Simulation summary

A sheet of GaS (R-3m) (3 layers) was studied in PBE+D4, where its theoretical band gap equals 1.85 eV. When GaS (3-layer polytype, R-3m) is measured, the band gap is 2.55 eV (film, room-temperature photoluminescence).
vacancy-ordered double perovskite cesium hexachlorotellurate(IV) was studied in r²SCAN, where its theoretical band gap equals 2.89 eV. Measurements on it find an optical gap of 3.15 eV (powder, 300 K, UV-vis absorption).